First-principles data

crystal	symmetry	case	functional	remark	result	lab value
(0001)-oriented hcp silver surface	P6<sub>3</sub>/mmc	4.8 Å thick film	WC	-	density of states within about 0.2 eV of the Fermi level 0.303 states/eV per atom	-
TiGa3	-	(100) film, about 8 Å thick, with Ge for the outermost Ga	DFT-r2SCAN	-	density of states within about 0.2 eV of the Fermi level 0.440 states/eV per atom	-
ZrGeTe4	Cmc21	neutral Te vacancy (site 1 of 4), 36-atom cell	DFT-r2SCAN	-	mean outward shift of the defect site's first shell of neighbours -0.169 Å; largest shift of a host atom 0.711 Å	-
tetragonal MnPtSb	P4<sub>2</sub>/mmc	-	r2SCAN+rVV10	-	density of states within about 0.4 eV of the Fermi level 0.399 states/eV per atom; spin polarisation near the Fermi level -13.85 %; largest spin moment on one atom 4.221 μB	MnPtSb (F-43m): ordered moment 4.02 μB (for Mn, XMCD sum rules)
monoclinic ZnCd<sub>3</sub>Se<sub>2</sub>STe	Pm	-	DFT-r2SCAN	-	electron effective mass 0.11 m_e	-
rammelsbergite (nickel diarsenide)	-	(100) surface, 9.5 Å thick film	DFT-PBEsol	-	work function 4.78 eV	-
tetragonal Si<sub>5</sub>C<sub>3</sub>Ge<sub>2</sub>	I-4m2	-	PET-OMat-S (machine-learned potential)	-	formation energy 0.22 eV/atom	-
TiNiSi2	Pmn21	-	DFT-PBE	-	lattice constant a 3.808 Å; lattice constant b 5.523 Å; lattice constant c 4.986 Å	-
(010)-oriented orthorhombic TiRuO<sub>4</sub> surface	Cmmm	6.7 Å thick film	DFT-r2SCAN	doubtful: it includes the strain energy of another functional's geometry	surface energy 0.62 J/m2	-
monoclinic Ag<sub>2</sub>CuNiAu<sub>4</sub>Sn<sub>4</sub>	C2/m	-	DFT-PBE	-	formation energy -0.09 eV/atom	-
tetragonal Ga<sub>2</sub>AlP<sub>3</sub>	I-4m2	-	DFT-PBE	-	calculated smallest direct gap 1.782 eV	-
EuCd2As2	P-3m1	(0001) surface, 21.8 Å film	SevenNet-l3i5 (machine-learned potential)	-	surface energy 0.38 J/m2	-